Computed values

| formula | space group | case | theory | computed smallest direct gap [eV] | expt. |
|---|---|---|---|---|---|
| AgGaTe2 | R3m | (11-20) surface, 6.7 Å film | r²SCAN+SOC | 0.613 | bulk AgGaTe2 (I-42d): band gap 1.15 eV |
| SrAlSiH | - | (11-20) thin film, with a thickness of about 8 Å | mBEEF | 1.106 | - |
| LiSrAs | Pnma, No. 62 | (010) surface, 11.2 Å thin film | r2SCAN meta-GGA | 1.367 | - |
| aluminum monophosphide | P42/mnm, No. 136 | (001) surface, 7.8 Å thin film | WC | 2.166 | bulk AlP (zincblende, F-43m): smallest direct gap 3.63 eV (at zone centre, extrapolated to 0 K) |
| HfZrSe3Te | C2/m, No. 12 | - | HSE06+D3 | 0.386 | - |
| CdHg2Zn2Se5 | R3m, No. 160 | (11-20) surface, 8.4 Å thin film | HSE06 hybrid DFT | 1.891 | - |
| CsRbTe3 | Cmc21, No. 36 | - | HSE06 hybrid DFT | 1.416 | - |
| CaMoO4 | I41/amd | (110) surface, 5.2 Å film | HSE06 hybrid DFT | 5.630 | bulk CaMoO4 (tetragonal scheelite, I41/a): band gap 4.5 eV (single crystal, optical absorption) |